Calculated properties

At the r²SCAN level, InRh2Ce2 (No. 127) shows a largest atomic moment of 0.22 μB, a magnetisation of 0.05 T, a size of the spin polarisation at Fermi level of 22 % and a lead of parallel spins over the best other order of 0.0 meV per magnetic atom.

According to GGA-PBE, NaMg2MnTe4 (Pmn21) has a largest atomic moment of 3.83 μB, a magnetisation of 0.17 T, a size of the spin polarisation at Fermi level of 100 % and a lead of parallel spins over the best other order of 30 meV per magnetic atom.

At the r²SCAN level, Li2Mn3Te2O12 (R-3) shows a largest atomic moment of 4.20 μB, a magnetisation of 0.00 T and a lead of parallel spins over the best other order of -11 meV per magnetic atom.

According to r2SCAN+U, CoNiF6 (No. 2) has a largest atomic moment of 3.05 μB, a magnetisation of 0.00 T and a lead of parallel spins over the best other order of -50.7 meV per magnetic atom.

At the r²SCAN level, Fe10Mn10B19 (No. 1) shows a largest atomic moment of 2.57 μB, a magnetisation of 1.48 T, a size of the spin polarisation at Fermi level of 0.0 % and a lead of parallel spins over the best other order of 44 meV per magnetic atom.

At the HSE06 level, beta-NiO2H2 shows a largest atomic moment of 1.73 μB, a magnetisation of 0.00 T and a lead of parallel spins over the best other order of -1 meV per magnetic atom. Experiment gives it an ordered moment of 2 μB (beta, brucite type, powder, for Ni, neutron diffraction).

At the r²SCAN level, Co2Ni3Zn4Se9 (No. 5) shows a largest atomic moment of 2.22 μB and a magnetisation of 0.00 T.

According to GGA-PBE, FeKS2 (No. 15) has a largest atomic moment of 2.66 μB, a magnetisation of 0.00 T and a lead of parallel spins over the best other order of -387 meV per magnetic atom. In experiments on FeKS2 (C2/c), the ordered moment is 2.43 μB (powder, for Fe, neutron diffraction).